First-principles data

Within PBE+D3(BJ), a freestanding sheet of ordered SnSe₀.₇₅S₁.₂₅ [Cm] (1 monolayer) (remark: doubtful) is found to have an EA of 5.30 eV.

Within hybrid DFT (HSE06), a freestanding sheet of zirconium(IV) telluride (ZrTe₂) (remark: doubtful: the k-points may have missed a band edge, or a crossing of bands) is found to have a calculated band gap of 0.17 eV.

Within hybrid DFT (HSE06), an As_Se center (site 1 of 4) in a sheet of Sn₂GeS₂Se₄ (25% As-doped) (remark: doubtful) is found to have a calculated largest eigenvalue gap in the neighborhood of the Fermi level of 0.367 eV, a total spin moment ms of the cell of 0.000 μ_B and a maximum local spin moment of 0.000 μ_B.

Within DFT-PBEsol, Ga₂Al₂Sb₃P [P3m1] is found to have a density of 4.607 g cm⁻³, a mean nearest-neighbour distance of 2.540 Å, a unit cell dimension a of 4.204 Å, a c of 13.89 Å, a mean P–neighbor distance (4 nearest neighbors) of 2.475 Å and a mean Sb–neighbor distance (4 nearest neighbors) of 2.624 Å.

Within DFT-PBE, a freestanding sheet of rhombohedral graphite (carbon) (2-layer-thick film) (remark: doubtful) is found to have an E_vac − EF of 4.28 eV. When C (graphene monolayer on H-terminated SiC, P63/mmc) is measured, the work function is 4.79 eV (monolayer, film, frequency-modulated Kelvin probe force microscopy).

The (110) surface of MgMnN2 [I-42d] (9.6 Å film) was studied in DFT-PBEsol (remark: doubtful), where its mean nearest-neighbour distance equals 1.816 Å, its distance between the top and bottom atomic planes of the slab equals 8.323 Å and its minimum nearest-neighbour distance equals 1.645 Å.

The (001) surface plane of germanium-I (slab thickness 7.2 Å, H-passivated) was studied in DFT-PBE, where its E_vac − E_VBM equals 4.99 eV.

Within MACE-MPA-0 (machine-learned potential), ZrSnHf2Si2O12 [C2] is found to have a largest normal-mode wavenumber at the simulation cell's Brillouin-zone center of 954.2 1/cm.

Within DFT-PBE, the (100) surface of SrN2 [I4/mmm] (13.5 Å film) is found to have a γ_surf of 0.57 J/m^2.

Fe2Si [P-3m1] was studied in DFT-PBEsol, where its unit cell dimension a equals 3.902 Å, its c equals 4.799 Å, its density equals 7.337 g cm⁻³, its mean nearest-neighbour distance equals 2.369 Å and its minimum nearest-neighbour distance equals 2.354 Å. Experimentally, it has a = 3.978, c = 5.069 Å (single crystal, single-crystal X-ray diffraction). Experimentally, Fe2Si (phase not stated) has a density of 7 g/cm³.

Within SevenNet-0 (machine-learned potential), the (001) surface plane of CaBi₂ [Cmcm] (4.5 Å thick layer) is found to have a γ_surf of 0.29 J/m^2.

The (11-20) surface plane of InAlAsBi [R3m] (15.6 Å thick layer) was studied in DFT-PBE, where its calculated minimum direct band gap equals 0.246 eV.

InGaTe2 [P-6m2] was studied in HSE06@PBE, where its calculated band gap equals 0.75 eV.

Ti₂NbVO₈ [C222] was studied in WC, where its volume per atom equals 11.7 A^3/atom.

Cd3ZnO4 [Pmmm] was studied in DFT-PBE (remark: doubtful: it includes the strain energy of another functional's geometry), where its heat of formation equals -1.01 eV per atom.

Within revTPSS, the (10-10) surface plane of w-boron nitride (4.4 Å thick layer) is found to have an E_vac − E_VBM of 5.76 eV.

The (11-20) surface plane of Mg₂ZnSTe₂ [P3m1] (4.3 Å thick layer) was studied in HSE06@PBE, where its calculated band gap equals 3.34 eV.

The (010) surface plane of ordered GaAs₀.₂₅Sb₀.₇₅ [Cm] (4.3 Å thick layer) was studied in DFT (r2SCAN), where its E_vac − E_VBM equals 5.12 eV.

Within rev-vdW-DF2, a freestanding sheet of Cr₃CoS₄Br₄ [Amm2] (1 monolayer) (remark: doubtful) is found to have an E_vac − EF of 5.99 eV.

Within DFT (LDA), the (101) surface plane of φ-AgIn₂ [I4/mcm] (11.1 Å thick layer) (remark: doubtful: it includes the strain energy of another functional's geometry) is found to have a γ_surf of 0.70 J/m^2.

ordered AlSb₀.₅As₀.₅ [P-4m2] was studied in PET-MAD-S 1.6 (machine-learned potential), where its E_mix (ref. AlAs and AlSb, both F-43m) equals 36.44 meV per atom.

In₂GaSb₃ [P3m1] was studied in PET-OMat-S (machine-learned potential), where its volume per atom equals 34.4 A^3/atom.

Within DFT-PBEsol, a Ta_Sc center (site 2 of 2) in Sc₆CdIn [P-6m2] (1/18 substitution) is found to have a unit cell dimension a of 6.311 Å, a c of 5.089 Å, a ⟨dNN⟩ (dopant site, 12-fold coordination) of 3.080 Å and an atomic volume change ΔΩ/Ω0 of -1.494 %.

The (11-20) surface of In2GaAs3 [P3m1] (4.3 Å film) was studied in DFT-PBE, where its calculated band gap equals 1.50 eV.

Within HSE06@PBE, a freestanding sheet of ordered PbSe₀.₇₅S₀.₂₅ is found to have an E_vac − E_VBM of 4.61 eV.

Within DFT-PBE, the (11-20) surface plane of SiTiN₂ [R-3m] (4.2 Å thick layer) is found to have a calculated band gap of 0.00 eV.

Within DFT-PBEsol, the (110) surface plane of RuIr [P4/mmm] (5.7 Å thick layer) is found to have a mean nearest-neighbour distance of 2.620 Å, a distance between the top and bottom atomic planes of the slab of 3.649 Å and a minimum nearest-neighbour distance of 2.614 Å.

Within PET-OMat-S (machine-learned potential), AuCuSn₂ [Pnnm] is found to have a heat of formation of -0.12 eV per atom.

C14 SrMg2 [P63/mmc] was studied in DFT-PBE (remark: doubtful: it includes the strain energy of another functional's geometry), where its heat of formation equals -0.09 eV per atom. When it is measured, the formation enthalpy is -21.3 kJ/mol (Laves phase).

Within DFT (r2SCAN), In2AlGaO6 [Pm] (remark: doubtful) is found to have a directional harmonic mean hole mass ⟨1/mh*⟩⁻¹ of 1.956 m0.

The (111) surface of Rh [Fm-3m] (8.7 Å film) was studied in DFT-PBEsol, where its E_vac − EF equals 5.33 eV. As measured, it has a work function of 5.46 eV (single crystal, (111) face, recommended value from a review of measurements).

Within PBE+D3(BJ), a freestanding sheet of Bi₂Sb₂Se₃Te₃ [Cm] (2-layer-thick film) is found to have a calculated minimum direct band gap of 0.375 eV.